GGA-PBE gives Al3In2BN6 (Cm, no. 8) (lattice fixed to that of Ga2Al3BN6) a mean distance to the nearest neighbour of 1.781 Å and a mean distance from the In site to its 4 nearest neighbours of 2.053 Å.
GFN1-xTB (tight binding) predicts that Al3P2As (Pmm2, no. 25) (shear strain of +3.6% between the [001] and [100] directions) has a lowest optical phonon at the zone centre (negative if imaginary) of 63.09 cm⁻¹.
GGA-PBE gives ScIn3O6 (R3, no. 146) (lattice fixed to that of In3GaO6) a lowest optical phonon at the zone centre (negative if imaginary) of 133.1 cm⁻¹, a mean electronic relative permittivity of 4.728, a long-wavelength refractive index (mean over directions) of 2.175 and a birefringence (extraordinary less ordinary index) of -0.071.
r²SCAN gives InPd2Sr2 (C2/c, no. 15) (uniaxial [001] strain of +0.8%) a volume of 26 Å³ per atom. When unstrained InPd2Sr2 (C2/c) is measured, the volume is 25.54 Å³/atom (diffraction).
GGA-PBEsol predicts that a 2D slab of germanium(II) sulfide has an ionization energy of 4.5 eV.
SevenNet-l3i5 (machine-learned potential) predicts that Nb4CN3 (Pm-3m, no. 221) has a shear modulus (Hill average) of 87.73 GPa, a Young's modulus (Hill average) of 239.1 GPa, an elastic constant C11 of 544.3 GPa, an elastic constant C12 of 163.3 GPa, an elastic constant C44 of 49.09 GPa and a Poisson's ratio (Hill average) of 0.363.
GGA-PBEsol predicts that Na3BaLuSe4 (P-43m) (+1.5% uniaxial strain along [001], other dimensions held) has an electron effective mass of 0.30 electron masses.
PET-OMat-S (machine-learned potential) gives Ge3Si3N8 (R3, no. 146) (remark: without LO-TO splitting) a highest zone-center phonon of 880 cm⁻¹.
PBEsol+D3(BJ)+SOC gives rock-salt mercuric sulfide (Fm-3m, no. 225) (under 6 GPa pressure) a density of states within about 0.2 eV of the Fermi level of 0.412 states/eV per atom and a mean Fermi velocity of 6.590 10⁵ m/s.
SevenNet-0 (machine-learned potential) predicts that Al2WMoN4 (P3m1, no. 156) (uniaxial [0001] strain of +0.75%) has a volume of 12 Å³ per atom.
r²SCAN predicts that FeNa4O3 (Cc, no. 9) (AFM, alternating (001) planes) has a volume of 15 Å³ per atom. In experiments on FeNa4O3 (Cc), the volume is 14.99 Å³/atom (diffraction).
GGA-PBE predicts that δ-WN (P-6m2) (+3.6% uniaxial strain along [1-100]) has a volume of 11 Å³ per atom. Experiment gives unstrained WN (P-6m2) a volume of 10.23 Å³/atom (diffraction).
MACE-MPA-0 (machine-learned potential) predicts that BiAg (Fm-3m, no. 225) has a volume of 27 Å³ per atom.
HSE06@PBE predicts that GeSi3O8 (C2) (-1% biaxial strain in the (100) plane) has a calculated band gap of 6.9 eV.
GLLB-SC predicts that CdZn3SSe3 (R3m) has a calculated smallest direct gap of 2.379 eV.
PBE+D3 predicts that ZnO (P42/mnm) has an energy relative to the wurtzite structure of 29.71 meV/atom.
LDA gives PtHf3 (P63/mmc, no. 194) a density of states within about 0.2 eV of the Fermi level of 0.989 states/eV per atom.
GGA-PBE gives a 2D slab of Bi2MnSe4 a mean distance to the nearest neighbour of 2.808 Å, a height between the outermost atoms of 10.13 Å, a lattice constant a of 4.091 Å and a mean distance from the Se site to its 3 nearest neighbours of 2.801 Å.
GGA-PBEsol gives AlScBi2O6 (P4/mmm, no. 123) a lowest optical phonon at the zone centre (negative if imaginary) of -213.7 cm⁻¹.
PET-OMat-S (machine-learned potential) predicts that Nb5C6 (P63/mcm, no. 193) has an elastic constant C44 of 116.6 GPa, a Poisson's ratio (Hill average) of 0.276, a longitudinal speed of sound in a polycrystal of 7.762 km/s, a transverse speed of sound in a polycrystal of 4.319 km/s and an elastic Debye temperature of 622.2 K.
GGA-PBEsol predicts that MnP-type WP (Pnma) has a formation energy of -0.5 eV per atom.
PW91 gives Li4TeO5 (P-1) a calculated smallest direct gap of 3.075 eV.
HSE06@PBE predicts that AgBaLaTeO6 (F-43m) has a calculated band gap of 2.3 eV.
GGA-PBEsol gives Ca2KCsP2 (Pmmm, no. 47) a formation energy of -0.6 eV per atom.
GGA-PBEsol predicts that MoNiBa2Se6 (Fm-3m, no. 225) (under 6 GPa pressure) (remark: doubtful) has a magnetic moment of 0.1 μB per atom.
PET-OMAD-S (machine-learned potential) predicts that β-tin Si (I41/amd) (+2.4% uniaxial strain along [110]) has a lowest optical phonon at the zone centre (negative if imaginary) of 133.4 cm⁻¹.
PET-MAD-S 1.6 (machine-learned potential) gives indium(III) fluoride (R-3c, no. 167) (remark: without LO-TO splitting) a highest zone-center phonon of 589 cm⁻¹.
GGA-PBEsol gives NiCdTe2 (Cm, no. 8) a density of 6.480 g/cm³, a mean distance to the nearest neighbour of 2.537 Å, a lattice constant a of 7.301 Å, a lattice constant b of 4.199 Å, a lattice constant c of 7.548 Å and a β of the conventional cell of 109.2 °.
GGA-PBEsol predicts that SnZnPAs (I212121, no. 24) has a transverse speed of sound in a polycrystal of 2.670 km/s and an elastic Debye temperature of 308.4 K.
r2SCAN+D3(BJ) predicts that Ga3InTe4 (P3m1, no. 156) (remark: doubtful: it includes the strain energy of another functional's geometry) has a formation energy of -0.4 eV per atom.
LDA gives Al2PSb (P3m1, no. 156) a lowest optical phonon at the zone centre (negative if imaginary) of 70.01 cm⁻¹.
r²SCAN predicts that Ti2WHfO8 (Pmm2, no. 25) has a density of states within about 0.4 eV of the Fermi level of 0.135 states/eV per atom.